Within PET-OMAD-S (machine-learned potential), double perovskite Cs2AgSbCl6 (Fm-3m) is found to have a cell volume per atom of 30 Å³ per atom. Experiment gives it a volume of 30.32 Å³/atom (213 K, diffraction). Fe2PdNiB4 (Pm) was studied in DFT (PBE) (remark: doubtful: it includes the strain energy of another functional's geometry), where its heat of formation equals -0.1 eV atom⁻¹. Within PET-OMat-S (machine-learned potential), Cr3Si-type PtNb3 (biaxially strained by +2% in the (001) plane) is found to have a strain energy of 17.54 meV atom⁻¹ and an average in-plane normal stress (+ tensile, − compressive) of 7.762 GPa. ordered Ga0.5Al2.5N2As (P3m1, No. 156) was studied in PET-OMAD-S (machine-learned potential), where its heat of formation equals -0.7 eV atom⁻¹.